Calculated properties

Crystal & Space group & System & Functional & Remark & Result & experimental value \\
\hline
B20 NiSi & P213 & (001) surface, 11.2 Å film & r²SCAN & - & vacuum work function 4.79 eV & NiSi (Pnma): work function 4.84 eV (approximate value) \\
SnCSi$_4$ & P1, #1 & - & GGA-PBEsol & - & Hill shear modulus 63.44 GPa; Young's modulus (Voigt–Reuss–Hill average) 157.3 GPa; maximum zone-centre phonon frequency ω$_{max}$ of the modelled cell 744.8 cm⁻¹; alloy formation enthalpy from the Cm parent compounds SnSi$_2$ and CSi$_2$ 34.52 meV/atom; Poisson's ratio from the Hill-averaged bulk and shear moduli 0.239; polycrystalline P-wave velocity 7.044 km/s & - \\
In$_5$GaSe$_4$S$_2$ & Cm, #8 & two-dimensional structure, 2 layers & PET-OMat-S+D3(BJ) (machine-learned potential) & - & cleavage energy E$_{cl}$ 0.31 J/m2 & - \\
FeCuIr$_4$Se$_8$ & F$\bar{4}$3m, #216 & neutral vacancy on the selenium sublattice (VSe) (next to 1 Fe and 3 Ir), 28-atom cell, from the pure elements & GGA-PBE & not the ground state & formation energy E$_f$ 3.09 eV & - \\
InGaN$_2$ & P3m1, #156 & (11$\bar{2}$0) face, 10.1 Å film & PBE+D3(BJ) & - & EA 4.60 eV & - \\
CsCl-type ScCu & - & - & LDA & - & DOS within ~0.4 eV of E$_F$ 0.817 states/eV per atom & - \\
HfScSiGe & Pmn2$_1$, #31 & - & GGA-PBEsol & - & a-axis lattice constant 3.719 angstrom; lattice parameter b 7.175 angstrom; unit cell dimension c 5.272 angstrom; density ρ 7.654 g/cm³; mean nearest-neighbour distance 2.600 angstrom; average bond length from Sc to its 7 closest atoms 2.790 angstrom & - \\
PbCa$_2$F$_6$ & P$\bar{3}$m1, #164 & (10$\bar{1}$0) face, 13.7 Å film & PBE0@PBE & - & computed lowest direct band-gap energy E$_{dir}$ 6.949 eV & - \\
HfTaSe$_4$ & P2/m, #10 & two-dimensional structure, 2 layers & LDA (VWN) & doubtful & DOS within ~0.2 eV of E$_F$ 0.399 states/eV per atom & - \\
beta-Y$_2$Si$_2$O$_7$ & - & (110) face, 5.4 Å film & GGA-PBEsol & - & EA 2.47 eV & - \\
Pt$_2$SSe$_3$ & Pm, #6 & antimony-for-platinum substitution (SbPt) (next to 2 S and 4 Se), 12.5% Sb & r2SCAN+rVV10 & - & DOS within ~0.4 eV of E$_F$ 0.283 states/eV per atom & - \\
PtCu & P4mm & (110) surface, 3.9 Å film & LDA & - & computed band gap E$_g$ 0.00 eV & - \\
PbSn$_3$O$_4$ & Amm2, #38 & two-dimensional structure, 2 layers & HSEsol & - & computed band gap E$_g$ 1.65 eV & - \\
Ga$_2$Te$_3$ & R$\bar{3}$m, #166 & (11$\bar{2}$0) face, 6.1 Å film & GGA-PBEsol & - & DOS within ~0.2 eV of E$_F$ 0.455 states/eV per atom & - \\
ZrMoIr2Si2 & Pmn21 & - & r²SCAN & - & a-axis lattice constant 3.803 angstrom; lattice parameter b 6.476 angstrom; unit cell dimension c 7.325 angstrom & - \\
TiPdSi2 & Pmn21 & neutral Ti vacancy, 32-atom cell, from the pure elements & GGA-PBEsol & - & formation energy E$_f$ 1.89 eV & - \\
hcp Y & P63/mmc & - & LDA & - & DOS within ~0.2 eV of E$_F$ 1.955 states/eV per atom & - \\
fcc Rh & - & palladium substitutional (PdRh), 1 in 27 & GGA-PBEsol & - & a-axis lattice constant 3.783 angstrom; mean dopant–neighbour distance over the 12 closest atoms 2.694 angstrom; relative change in mean atomic volume 0.286 % & - \\
TiNbSi$_4$ & F222, #22 & (110) face, 6.2 Å film & PET-MAD-S 1.6 (machine-learned potential) & - & surface energy γ 2.60 J/m2 & - \\
GeSb$_2$SeTe$_3$ & - & neutral vacancy on the tellurium sublattice (VTe) (next to 3 Ge and 3 Sb) in a sheet, 28-atom cell & GGA-PBE & doubtful & ionization potential 5.02 eV & - \\
Co$_2$NiSi$_6$ & Immm, #71 & - & r²SCAN & doubtful: it includes the strain energy of another functional's geometry & E$_f$ -0.43 eV/atom & - \\
MgCd$_4$STe$_4$ & Cm, #8 & (010) face, 4.6 Å film & r²SCAN & - & surface energy γ 0.26 J/m2 & - \\
HfPtSi & Pnma, #62 & - & GGA-PBEsol & - & a-axis lattice constant 6.525 angstrom; lattice parameter b 3.865 angstrom; unit cell dimension c 7.493 angstrom; density ρ 14.12 g/cm³; mean nearest-neighbour distance 2.547 angstrom; minimum interatomic distance 2.461 angstrom & a = 6.55, b = 3.881, c = 7.505 Å (quoted from experiment, on the paper's own axes) \\
Ti4S4TeSe3 & P3m1 & sheet, 3 layers & PBE+D3(BJ) & - & mean nearest-neighbour distance 2.464 angstrom; thickness excluding van der Waals radii 15.12 angstrom; average layer-to-layer distance 5.913 angstrom & - \\